Calculated properties

Ca8Co [Fm-3m], +0.75% uniaxial strain along [110] | DFT-PBEsol | volume 36 Å³/atom
Mg2Pb3S2Se3 [Imm2, no. 44], +1.5% [100] uniaxial strain | SevenNet-0 (machine-learned potential) | volume 25 Å³/atom
CoCu5 [P4/mmm, no. 123] | EAM (force field) | volume 12 Å³/atom
AuCu3-type Tl3Y [Pm-3m, no. 221] | DFT-r2SCAN | volume 26 Å³/atom [measured: volume = 25.71 Å³/atom (diffraction)]
AgBiCu [I4/mmm, no. 139] | DFT-r2SCAN | volume 20 Å³/atom
OSiSr3 [Imma, no. 74] | DFT-HSE06 | volume 26 Å³/atom [measured: OSiSr3 (Pnma): volume = 25.54 Å³/atom (diffraction)]
Mn3B4 [Immm], at 4 GPa | DFT-PBEsol | volume 8 Å³/atom [measured: Mn3B4 (Immm) at ambient pressure: volume = 8.24 Å³/atom (diffraction)]
LuNiPb [P63mc, no. 186], at p = 4 GPa | DFT-PBEsol | volume 19 Å³/atom
Br4Cs2F2Ti [C2/m, no. 12] | DFT-PBEsol | volume 31 Å³/atom
Cd7STe6 [R3m, no. 160], under biaxial strain of +0.5% in the (0001) plane | DFT-HSE06 | volume 34 Å³/atom
C6H18Si2S [C2/c, no. 15] | HSE06+D3 | volume 10 Å³/atom [measured: volume = 10.43 Å³/atom (100 K, diffraction)]
C6Mo2Si3W [P3m1, no. 156] | DFT-PBEsol | volume 11 Å³/atom
HgPbSeTe [P2/m, no. 10] | PET-MAD-S 1.6 (machine-learned potential) | volume 30 Å³/atom
Ir2Pd2SbAs [P4mm] | HISS | volume 17 Å³/atom
CuIr2Zr3 [Cmmm, no. 65] | DFT-r2SCAN | volume 18 Å³/atom
Al2B2In3N7 [I4mm, no. 107] | PET-MAD-S 1.6 (machine-learned potential) | volume 10 Å³/atom
Ga6La3Mg5Sc [F222, no. 22] | DFT-PBEsol | volume 23 Å³/atom
Ag4Au3Co2In3 [P3m1, no. 156] | DFT-r2SCAN | volume 18 Å³/atom
CaPt6B2 [P6/mmm], at 3 GPa | PBEsol+SOC | volume 16 Å³/atom
Co4MnPt [P2/m, no. 10] | DFT-PBEsol | volume 12 Å³/atom
CdPb5Se6 [P-3m1, no. 164], at p = 2 GPa | DFT-r2SCAN | volume 27 Å³/atom
Fe2Y [Fd-3m, no. 227] | DFT-PBEsol | volume 15 Å³/atom
Pt2S2Se4Ta [P3m1, no. 156] | rev-vdW-DF2 | volume 21 Å³/atom
Si3U [Pm-3m, no. 221], under biaxial strain of +0.5% in the (001) plane | r²SCAN+rVV10 | volume 16 Å³/atom [measured: unstrained Si3U (Pm-3m): volume = 16.44 Å³/atom (diffraction)]
La2NiPdPt8 [P63/mmc, no. 194] | r²SCAN+rVV10 | volume 18 Å³/atom
Co5FeMg2 [I4/mmm, no. 139] | MACE-MPA-0 (machine-learned potential) | volume 13 Å³/atom
AlAs2In2Sb [P-3m1, no. 164] | optB88-vdW | volume 24 Å³/atom
ordered Mg0.5Cd0.5S0.75Se0.25 [Amm2, no. 38] | DFT-r2SCAN | volume 25 Å³/atom
Cu3NiPt4 [P4/mmm, no. 123], -1.5% [100] uniaxial strain | PET-OMat-S (machine-learned potential) | volume 14 Å³/atom
Al4InN2P3 [R3m, no. 160], under biaxial strain of +2% in the (0001) plane | DFT-HSE06 | volume 18 Å³/atom
ordered Ta0.625Nb0.375 [Im-3m, no. 229] | DFT-HSE06 | volume 18 Å³/atom
Fe5Ni6Pd [Immm, no. 71] | EAM (force field) | volume 12 Å³/atom